Formula	Symmetry	System	Theory	Remark	Computed band gap [eV]	experimental value
AgCu2VSe4	P-42m	-	sX-LDA	-	1.52	-
Cs2TaCl6	P-3m1, #164	-	r2SCAN	-	0.00	-
Sn6Ge7Pb3	Pm, #6	pressurized to 1 GPa	HSE06	-	0.00	-
BP	P63/mmc	+1.5% biaxial strain in the (0001) plane	r2SCAN	-	0.94	unstrained BP (adamantine, F-43m): band gap 2.0 eV (300 K)
TaPt4S7Se3	P3m1, #156	[1-100], [0001] shear strain component = +4.5%	HSE06+D3(BJ)	-	0.00	-
IrPt2AgAl4	Pmmm, #47	-	HSE06	-	0.00	-
Ta3Al2S6	R32, #155	-	AM05	-	0.00	-
Al2TiN3	Cmmm, #65	-	PBEsol+DMFT	-	0.00	-
rhombohedral NiLa2MnO6	-	-	PBEsol+DMFT	-	2.77	NiLa2MnO6 (monoclinic B-site ordered double perovskite, P21/c): band gap 1.42 eV (ceramic, UV-visible absorption)
BiSb3S3Te3	Pm, #6	-	r²SCAN0	-	1.01	-
Ag4Ge2S4TeSe	Cm, #8	-	CAM-B3LYP	-	4.10	-
KCuH3	I4/mmm, #139	in the KAuH3 lattice	r2SCAN	doubtful	1.49	-
La2GeCl2	R-3m, #166	(0001) plane strained biaxially by +0.8%	MVS	-	0.85	-
HfAlN	P4/nmm, #129	-	HSE06	-	0.00	-
Cu4As6N12O	I-43m, #217	-	HSE06	-	0.00	-
Sr2NiO3F	P4/nmm, #129	-	HSE06	-	0.00	-